Computed values

formula  space group  experiment  functional  bulk modulus B [GPa]
lithium fluoride  Fm-3m, No. 225  bulk modulus = 64.3 GPa (B1 (rock salt), ultrasonic measurement)  r2SCAN  78
TbSc4S5  I4/m, No. 87  -  r2SCAN  105
thorium dodecaboride  Fm-3m, No. 225  -  r2SCAN  235
CaAl2ThO6  Pmc21, No. 26  -  r2SCAN  196
layered perovskite potassium tetrafluoronickelate(II)  -  bulk modulus = 56.3 GPa (powder, 300 K, Murnaghan fit, X-ray diffraction)  r2SCAN+U  55
Sm3Ga5SiO14  P3, No. 143  -  r2SCAN  119
CsScV2O7  R3m, No. 160  -  r2SCAN  89
CaPtRh2O6  Cmcm, No. 63  -  r2SCAN  110
CeOs4P12  Im-3, No. 204  bulk modulus = 150 GPa (filled skutterudite, LaFe4P12 type, x-ray diffraction)  r2SCAN  188
potassium hexachlorotantalate(V)  R-3, No. 148  -  r2SCAN+rVV10  14
Ga2MoO6  P321, No. 150  -  r2SCAN+U  205
LiClF2  C2  -  r2SCAN+rVV10  26
rock-salt lead telluride  -  bulk modulus = 41 GPa (cubic, polycrystal, 293 K)  r2SCAN+rVV10  45
Li5Pt  P6/mmm, No. 191  -  r2SCAN  34
AuGaS2  R-3m  -  r2SCAN+rVV10  86
NaMg2Se2Cl  Cmc21  -  r2SCAN  32
rosiaite (lead metaantimonate)  -  -  r2SCAN  106
B2 YPd  -  -  r2SCAN  97
MgV3N4  R-3m  -  r2SCAN  244
NbNi5Ga4  P63/mmc  -  r2SCAN  183
Mg5InGa  P4/mmm, No. 123  -  PBEsol  44
Yb2TlGe2  P4/mbm, No. 127  -  r2SCAN  52
Nb12SnGe3  Fm-3  -  r2SCAN  180
cubic double perovskite Ba2CaMoO6  -  -  r2SCAN+rVV10  128
Rb2ZnSnS4  I-4, No. 82  -  r2SCAN  29
Cr4ZnB4  Immm  -  r2SCAN  207
MgCu4P2  P42/mnm, No. 136  -  r2SCAN  116
Na2SrGeO4  I-42m, No. 121  -  r2SCAN  73
SrMg4Se5  Imm2, No. 44  -  r2SCAN  43
LiNi2Ga3  Immm  -  r2SCAN  125
ThZn2C2  P-3m1, No. 164  -  r2SCAN  152
CaSn  Cmmm, No. 65  -  PBEsol  44